Compound & Space group & System & Functional & Remark & Result & measured \\
\hline
HfTiPd4Al2 & P-6m2 & - & PET-OMat-S (machine-learned potential) & - & shear modulus (VRH average) 46.80 GPa; VRH Young's modulus 126.9 GPa; elastic constant C11 224.7 GPa; elastic constant C12 119.6 GPa; elastic constant C13 95.97 GPa; elastic constant C33 250.6 GPa & - \\
Sc2Te2Se & Cc & +1.5% shear, axes [010] and [001] & evGW0@r2SCAN & - & computed Eg (direct) 1.874 eV & - \\
MgCdO2 & R-3m & +2.4% biaxial strain in the (0001) plane & PET-OMAD-S (machine-learned potential) & - & cell volume per atom 11.5 Å³/atom & - \\
CaPt2GaGe & I4mm & - & LDA & - & density of states within about 0.2 eV of the Fermi energy 0.461 states/eV per atom & - \\
W2Ru3PtNi2 & Fmmm & - & optB86b-vdW & doubtful: it includes the strain energy of another functional's geometry & E_f -0.06 eV atom⁻¹ & - \\
LaZr2NbO8 & I-4 & - & r²SCAN & - & E_f -3.50 eV atom⁻¹ & - \\
Cu2Sb & Fm-3m & - & r²SCAN & - & cell volume per atom 18.2 Å³/atom & Cu2Sb (P4/nmm): volume = 16.28 Å³/atom (diffraction) \\
In2TaAlB8 & P6/mmm & - & HSE & - & computed VBM–CBM gap 0.00 eV & - \\
Al3As2P & Imm2 & - & r²SCAN & - & cell volume per atom 22.0 Å³/atom & - \\
Zr5MoN6 & P-6m2 & - & MS-PBEl & - & density of states within about 0.4 eV of the Fermi energy 0.414 states/eV per atom & - \\
Cd4SeTe3 & I-42m & - & r2SCAN+D3(BJ)-ATM & - & lowest zone-centre optic mode frequency (negative when imaginary) 35.38 cm⁻¹ & - \\
GaAlNAs & P3m1 & - & GGA-PBEsol & - & phonon resistivity ρph perpendicular to c at room temperature 37.29 micro-ohm cm; phonon-limited resistivity along the c axis at room temperature 51.79 micro-ohm cm; electron-phonon coupling parameter 0.294; electronic mean free path ℓ at room temperature 13.30 nm & - \\
TiCuAl2 & P4/mmm & - & GGA-PBEsol & - & E_f -0.40 eV atom⁻¹ & - \\
MgCdZnO3 & P3m1 & +0.75% strain applied along the [1-100] axis & MACE-MPA-0 (machine-learned potential) & - & cell volume per atom 13.8 Å³/atom & - \\
BaCdO2 & P3121 & - & GGA-PBEsol & - & lowest zone-centre optic mode frequency (negative when imaginary) 23.56 cm⁻¹; one-third of the trace of the high-frequency dielectric tensor 4.552; polarization-averaged long-wavelength refractive index 2.134; ne − no -0.006 & - \\
CuBS2 & I-42d & - & PET-OMAD-S (machine-learned potential) & - & elastic constant C44 79.34 GPa; Hill-averaged Poisson ratio 0.278; longitudinal acoustic velocity (polycrystalline average) 7.027 km/s; vt (polycrystal) 3.898 km/s; Debye temperature ΘD from the average sound velocity 539.6 K & - \\
SiC & Cmmm & - & MACE-MPA-0+D3(BJ) (machine-learned potential) & doubtful: it relaxed to a cell whose proportions differ from the given one's by over 8% & cell volume per atom 13.0 Å³/atom & SiC (R3m): volume = 10.35 Å³/atom (diffraction) \\
rhombohedral Sb & R-3m & +3.38% shear strain between [1-100] and [0001] & LDA & - & computed VBM–CBM gap 0.00 eV & unstrained Sb (amorphous): band gap = 0.1 eV \\
Cd5ZnS4Se2 & Pmm2 & - & r²SCAN & - & electron effective mass 0.14 mₑ & - \\
ZrPtSSe3 & P3m1 & - & r2SCAN+SOC & doubtful: it includes the strain energy of another functional's geometry & E_f -1.07 eV atom⁻¹ & - \\
CrSbF6 & R-3 & in the MoSbF6 lattice & r2SCAN+rVV10 & - & total magnetic moment per atom 0.38 Bohr magnetons per atom & - \\
TaAu2 & P21/m & - & GGA-PBEsol & - & density of states within about 0.4 eV of the Fermi energy 0.593 states/eV per atom; maximum phonon frequency at Γ (simulation cell) 164.7 cm⁻¹ & - \\
KB2BiO6 & R-3 & - & LDA & doubtful: it includes the strain energy of another functional's geometry & E_f -2.13 eV atom⁻¹ & - \\
Be2SeS & Imma & - & rVV10 & - & cell volume per atom 17.6 Å³/atom & - \\
TaCoNiCu & Pmmm & in the TaRuNiCu lattice & PET-OMat-S (machine-learned potential) & - & lowest zone-centre optic mode frequency (negative when imaginary) 102.5 cm⁻¹ & - \\
SrAg2SiTe4 & I222 & - & GGA-PBEsol & - & cell volume per atom 29.2 Å³/atom & - \\
MnInAl & Pmmm & - & GGA-PBEsol & - & density of states within about 0.4 eV of the Fermi energy 0.605 states/eV per atom; shear modulus (VRH average) 58.37 GPa; VRH Young's modulus 145.5 GPa; largest atomic spin magnetic moment 1.890 μ_B; Hill-averaged Poisson ratio 0.246; longitudinal acoustic velocity (polycrystalline average) 5.347 km/s & - \\
CoNiGeSi & Pmc21 & - & HSE & - & computed VBM–CBM gap 0.00 eV & - \\
Ag3AuO2 & R-3m & - & MS1 & - & hole effective mass mh* harmonically averaged over directions 0.448 mₑ & - \\
Y2O2Se & P-3m1 & - & GGA-PBEsol & - & cell volume per atom 16.9 Å³/atom & - \\
Pd2Ni & I4/mmm & +2% strain applied along the [001] axis & r²SCAN & - & density of states within about 0.2 eV of the Fermi energy 0.916 states/eV per atom; mean Fermi speed 3.982 10⁵ m/s; near-EF spin polarization -70.70 %; largest atomic spin magnetic moment 1.062 μ_B; E_strain 2.001 meV atom⁻¹; axial stress under uniaxial loading (tensile positive) 2.100 GPa & - \\
Zr2Al & I4/mmm & in the Ti2Al lattice & r²SCAN & - & in-plane ρλ product 7.808 10⁻¹⁶ Ω m²; ρ × λ parallel to the c axis 20.24 10⁻¹⁶ Ω m² & - \\